Simulation summary

YScO₄ [Cm], Ti-on-Y substitution, dopant: Ti, 25% | HISS | theoretical max. energy gap near E_F: 2.661 eV | theoretical highest occupied to lowest unoccupied eigenvalue gap: 0.000 eV | net spin magnetic moment per cell: 1 Bohr magnetons | largest single-site spin moment (m_max): 0.212 Bohr magnetons
α-copper(II) orthovanadate [P1̄], Ru-on-Cu substitution (5-fold site), substituted fraction x = 1/6 | r2SCANh (remark: doubtful: the cell isn't fully relaxed) | theoretical max. energy gap near E_F: 0.987 eV | theoretical highest occupied to lowest unoccupied eigenvalue gap: 0.987 eV | net spin magnetic moment per cell: 5 Bohr magnetons | largest single-site spin moment (m_max): 0.744 Bohr magnetons; vs observed: undoped Cu3V2O8 (P-1): band gap 2.18 eV (powder, diffuse reflectance)
Mg₂Zn₃S₃Te₂ [R3m] | hybrid DFT (HSE06) | theoretical max. energy gap near E_F: 1.559 eV | theoretical highest occupied to lowest unoccupied eigenvalue gap: 1.559 eV
BeAl₆P₂As₅ [C2], small pair separation | hybrid DFT (HSE06) (remark: doubtful: the cell, or its vacuum, may be too small for this result) | theoretical max. energy gap near E_F: 1.600 eV
In₂AlGa₅As₆Sb₂ [Pm], small pair separation | hybrid DFT (HSE06) | theoretical max. energy gap near E_F: 0.261 eV | theoretical highest occupied to lowest unoccupied eigenvalue gap: 0.261 eV
Ga5As2Sb3 [I-4m2], Sn substituting for Sb (site 2 of 2), 1 in 9 | r2SCAN+D3(BJ)-ATM | theoretical max. energy gap near E_F: 0.323 eV | theoretical highest occupied to lowest unoccupied eigenvalue gap: 0.000 eV
Mg2CdZn2S5 [I-4m2], As substituting for S (next to 2 Cd and 2 Mg), 1 in 25 | hybrid DFT (HSE06) | theoretical max. energy gap near E_F: 1.541 eV | theoretical highest occupied to lowest unoccupied eigenvalue gap: 1.338 eV | net spin magnetic moment per cell: 1 Bohr magnetons | largest single-site spin moment (m_max): 0.391 Bohr magnetons
α-B [R-3m], Pt substituting for B (7-fold site), 1 in 48 | DFT-LDA | theoretical max. energy gap near E_F: 0.581 eV | theoretical highest occupied to lowest unoccupied eigenvalue gap: 0.000 eV; vs observed: undoped B (phase not stated): band gap 1.5 eV (approximate)
Mg3Al2Se6 [R3] | hybrid DFT (HSE06) | theoretical max. energy gap near E_F: 3.145 eV | theoretical highest occupied to lowest unoccupied eigenvalue gap: 3.145 eV
Ga₂Se₂Te [I4₁md], Sn-on-Ga substitution, substituted fraction x = 1/16 | DFT (r2SCAN) | theoretical max. energy gap near E_F: 0.992 eV | theoretical highest occupied to lowest unoccupied eigenvalue gap: 0.000 eV
Cs₂LiCoC₆N₆ [Fm3̄m], neutral C vacancy, supercell size: 32 atoms | TM | theoretical max. energy gap near E_F: 2.636 eV | theoretical highest occupied to lowest unoccupied eigenvalue gap: 2.636 eV
MgY₂S₄ [Cmc2₁], neutral antisite Y on the Mg sublattice, supercell size: 28 atoms | DFT-LDA | theoretical max. energy gap near E_F: 0.960 eV | theoretical highest occupied to lowest unoccupied eigenvalue gap: 0.000 eV; vs observed: undoped MgY2S4 (phase not stated): band gap 2.38 eV (monoclinic)
HgZn₅Te₆ [R3], neutral Zn vacancy (site 1 of 3), supercell size: 24 atoms | hybrid DFT (HSE06) | theoretical max. energy gap near E_F: 1.424 eV | theoretical highest occupied to lowest unoccupied eigenvalue gap: 0.000 eV
Sr2MgS3 [P-3m1], neutral S vacancy (next to 3 Mg and 3 Sr), 24-atom cell | DFT (r2SCAN) | theoretical max. energy gap near E_F: 1.925 eV | theoretical highest occupied to lowest unoccupied eigenvalue gap: 0.497 eV
tetragonal lead titanium oxide, Ag-on-Ti substitution, substituted fraction x = 1/8 | RS-DDH | theoretical max. energy gap near E_F: 1.914 eV | theoretical highest occupied to lowest unoccupied eigenvalue gap: 0.000 eV
Cd2HgS2Se [I-4m2] | hybrid DFT (HSE06) | theoretical max. energy gap near E_F: 1.280 eV | theoretical highest occupied to lowest unoccupied eigenvalue gap: 1.280 eV
InAlPAs [P4̄m2] | DD-r2SCANH | theoretical max. energy gap near E_F: 2.192 eV | theoretical highest occupied to lowest unoccupied eigenvalue gap: 2.192 eV
CsNa₂H₃ [Immm], Li-on-Na substitution, substituted fraction x = 1/18 | mBEEF | theoretical max. energy gap near E_F: 3.755 eV | theoretical highest occupied to lowest unoccupied eigenvalue gap: 3.755 eV
Cs₂KIrH₆ [Fm3̄m] | vdW-DF2 | theoretical max. energy gap near E_F: 2.309 eV | theoretical highest occupied to lowest unoccupied eigenvalue gap: 2.309 eV
CoPbO6At [P312], neutral H interstitial, 27-atom cell | M06-SX | theoretical max. energy gap near E_F: 1.435 eV | theoretical highest occupied to lowest unoccupied eigenvalue gap: 1.435 eV | net spin magnetic moment per cell: 1 Bohr magnetons
Sn₂As₂Te₅ [P3̄m1] | hybrid DFT (HSE06) | theoretical max. energy gap near E_F: 0.284 eV | theoretical highest occupied to lowest unoccupied eigenvalue gap: 0.284 eV
AgBC4N4 [P-43m], As substituting for N, 1 in 16 | hybrid DFT (HSE06) | theoretical max. energy gap near E_F: 4.889 eV | theoretical highest occupied to lowest unoccupied eigenvalue gap: 4.889 eV
VSe (vanadium(II) selenide) [Cmcm] | DFT (PBEsol) | theoretical max. energy gap near E_F: 0.237 eV | theoretical highest occupied to lowest unoccupied eigenvalue gap: 0.237 eV
GaAl3Sb4 [Amm2] | hybrid DFT (HSE06) | theoretical max. energy gap near E_F: 1.151 eV | theoretical highest occupied to lowest unoccupied eigenvalue gap: 1.151 eV
Ta₂O₅ (tantalum(V) oxide) [Cmmm] | vdW-DF2 | theoretical max. energy gap near E_F: 2.348 eV | theoretical highest occupied to lowest unoccupied eigenvalue gap: 2.348 eV; vs observed: Ta2O5 (phase not stated): band gap 4.0 eV (approximate)
Bi₃AsS₆ [Cmc2₁], Sb-on-Bi substitution (site 1 of 2), dopant: Sb, 16.7% | DSH (remark: doubtful: the cells may differ in a second way, such as a distortion that only some of them made, so their differences needn't come from the stated change) | theoretical max. energy gap near E_F: 2.013 eV | theoretical highest occupied to lowest unoccupied eigenvalue gap: 2.013 eV
scheelite-type yttrium vanadate, neutral O self-interstitial, supercell size: 24 atoms | LMBJ | theoretical max. energy gap near E_F: 3.371 eV | theoretical highest occupied to lowest unoccupied eigenvalue gap: 3.371 eV; vs observed: undoped YVO4 (I41/amd): band gap 3.8 eV
CsKAgSb [Ama2], neutral Cu in an interstitial position, supercell size: 32 atoms | hybrid DFT (HSE06) | theoretical max. energy gap near E_F: 1.525 eV | theoretical highest occupied to lowest unoccupied eigenvalue gap: 0.000 eV
M-type lutetium orthotantalate, Cr-on-Lu substitution, substituted fraction x = 1/4 | BLYP | theoretical max. energy gap near E_F: 1.657 eV | theoretical highest occupied to lowest unoccupied eigenvalue gap: 1.657 eV
In4Ga2PAs5 [Pmm2] | DFT (r2SCAN) | theoretical max. energy gap near E_F: 0.323 eV | theoretical highest occupied to lowest unoccupied eigenvalue gap: 0.323 eV
Fe₃Al₂Si₃ [P1̄] | WC | theoretical max. energy gap near E_F: 0.225 eV | theoretical highest occupied to lowest unoccupied eigenvalue gap: 0.225 eV; vs observed: band gap 0.18 eV (polycrystal, Arrhenius plot of resistivity)
K₂NaIrCl₆ [I4/m], S-on-Cl substitution (2-fold site), substituted fraction x = 1/18 | hybrid DFT (HSE06) | theoretical max. energy gap near E_F: 1.257 eV | theoretical highest occupied to lowest unoccupied eigenvalue gap: 1.180 eV | net spin magnetic moment per cell: 1 Bohr magnetons | largest single-site spin moment (m_max): 0.381 Bohr magnetons